We ran GGA-PBEsol on Cd2AsCl (R3m) (+2.4% biaxial strain in the (0001) plane, other dimensions held) and found that its lowest optical phonon at the zone centre (negative if imaginary) is 21.50 cm⁻¹.
We ran GGA-PBE on Mg3STe2 (I-4m2) (remark: without LO-TO splitting) and found that its top optical phonon is 309 cm-1.
When wurtzite gallium phosphide (P63mc) (-1.5% biaxial strain in the (0001) plane) is calculated with GFN1-xTB (tight binding), the volume is 22 Å³/atom. In the lab, unstrained GaP (F-43m) shows a volume of 20.24 Å³/atom (diffraction).
We ran GGA-PBE on LiLa2RuO6 (P21/c) (+1.5% uniaxial strain along [010], other dimensions held) (remark: not the ground state) and found that its largest spin moment on one atom is 1.481 μB, its energy relative to the unstrained cell is 1.012 meV/atom and its uniaxial stress, positive in tension is 1.688 GPa. Experiment gives unstrained LiLa2RuO6 (P21/c) an ordered moment of 2.2 μB (for Ru, give or take 0.2, by neutron diffraction).
When BaSrHfGeO6 (F-43m) is calculated with SCAN, the volume is 13 Å³/atom.
When PdCrO2 (C2/m) (-1.5% uniaxial strain along [010]) is calculated with LDA, the theoretical band gap is 0.0 eV. As measured, unstrained PdCrO2 (R-3m) has a band gap of 0 eV (a metal, no gap).
We ran PET-OMat-S (machine-learned potential) on ScZrMnCo (P4mm) and found that its elastic constant C44 is 46.02 GPa, its Poisson's ratio (Hill average) is 0.289, its longitudinal speed of sound in a polycrystal is 5.016 km/s, its transverse speed of sound in a polycrystal is 2.731 km/s and its elastic Debye temperature is 359.8 K.
We ran PBE+D3(BJ) on Sn2S2SeTe (P3m1) (-2% biaxial strain in the (0001) plane) and found that its density of states within about 0.2 eV of the Fermi level is 0.253 states/eV per atom, its energy relative to the unstrained cell is 7.283 meV/atom and its mean in-plane stress, positive in tension is -2.299 GPa.
When Ge3P4 (P63/m) is calculated with GGA-PBE, the density is 3.352 g/cm³, the mean distance to the nearest neighbour is 2.366 Å, the lattice constant a is 10.05 Å, the lattice constant c is 3.874 Å and the mean distance from the P site to its 3 nearest neighbours is 2.381 Å.
We ran GGA-PBEsol on Li2TaNbO6 (C2) (+1% uniaxial strain along [001]) and found that its mean electron mass is 1.94 m_e.
When hexagonal GeSb4Te7 (P-3m1) is calculated with rev-vdW-DF2, the volume is 32 Å³/atom.
We ran PET-OMat-S (machine-learned potential) on rutile vanadium dioxide (+1% uniaxial strain along [100]) and found that its energy relative to the unstrained cell is 0.614 meV/atom and its uniaxial stress, positive in tension is 1.847 GPa.
When hexagonal zinc sulfide (-1% biaxial strain in the (0001) plane) is calculated with PET-OMat-S (machine-learned potential), the volume is 20 Å³/atom. Measurements on unstrained ZnS (P63mc) find a volume of 19.81 Å³/atom (diffraction).
When Pb5STe4 (I4/mmm) is calculated with GFN1-xTB (tight binding), the volume is 29 Å³/atom.
We ran GGA-PBE on PdNiZn2 (P4/mmm) and found that its density of states within about 0.2 eV of the Fermi level is 0.423 states/eV per atom, its mean Fermi velocity is 5.739 10⁵ m/s, its elastic constant C11 is 138.7 GPa, its elastic constant C12 is 154.9 GPa, its elastic constant C13 is 132.7 GPa and its elastic constant C33 is 175.2 GPa.
We ran GGA-PBE on a sheet of PbTiBr6 (+0.8% uniaxial strain along a shortest lattice vector) and found that its theoretical band gap is 1.5 eV.
We ran GGA-PBEsol on Hf2V2CN3 (C2/m) and found that its volume is 10 Å³/atom.
We ran MEAM (force field) on aluminum (-1.2% biaxial strain in the (110) plane) and found that its energy relative to the unstrained cell is 1.809 meV/atom and its mean in-plane stress, positive in tension is -1.467 GPa.
When SnGe4STe4 (R3m) is calculated with r²SCAN, the hole mass (harmonic mean over directions) is 0.228 m_e.
We ran PBE+D4 on CuO (P42/mmc) and found that its volume is 11 Å³/atom. When CuO (C2/c) is measured, the volume is 10.13 Å³/atom (diffraction).
When Al6N5Sb (P3m1) is calculated with GGA-PBEsol, the volume is 13 Å³/atom.
We ran PET-MAD-S 1.6 (machine-learned potential) on ε-Ag3Sn (+3% biaxial strain in the (010) plane) and found that its volume is 19 Å³/atom. Experimentally, unstrained Ag3Sn (Pmmn) has a volume of 18.49 Å³/atom (diffraction).
When WHfO4 (Cmmm) (on the lattice of WTiO4) is calculated with GGA-PBE, the density of states within about 0.2 eV of the Fermi level is 0.572 states/eV per atom.
We ran vdW-DF-C09 on In3AsSb2 (Imm2) (remark: without LO-TO splitting) and found that its top optical phonon is 213 cm-1.
We ran GGA-PBE on β-NbNO (+3% biaxial strain in the (001) plane) (remark: doubtful) and found that its mean electron mass is 0.79 m_e.
We ran GGA-PBEsol on TaNbN2 (Imm2) and found that its lattice constant a is 2.930 Å, its lattice constant b is 5.730 Å, its lattice constant c is 5.074 Å, its density is 11.77 g/cm³, its mean distance to the nearest neighbour is 2.215 Å and its shortest distance from Nb to its first shell of neighbours is 2.216 Å.
When scandium nitride (Fm-3m) (on the lattice of TiN) is calculated with MS2, the theoretical band gap is 0.0 eV. When unstrained ScN (rock salt, Fm-3m) is measured, the band gap is 1.2 eV (ARPES).
When terbium phosphide (I4/mmm) is calculated with GGA-PBE, the net moment is 0.0 μB/atom.
We ran CHGNet 0.3.0 (machine-learned potential) on CuIn2GeO6 (P-6m2) and found that its volume is 12 Å³/atom.
We ran GGA-PBE on Sn2BiTaO6 (Pmm2) and found that its hole mass (harmonic mean over directions) is 1.363 m_e.
We ran r²SCAN on SnSiC2 (P63mc) (+3% shear strain between [1-100] and [0001]) and found that its hole mass (harmonic mean over directions) is 0.476 m_e, its energy relative to the unstrained cell is 3.660 meV/atom and its shear stress is 2.958 GPa.
We ran WC on InSc2N3 (P-3m1) (on the lattice of YSc2N3) and found that its theoretical smallest direct gap is 2.001 eV.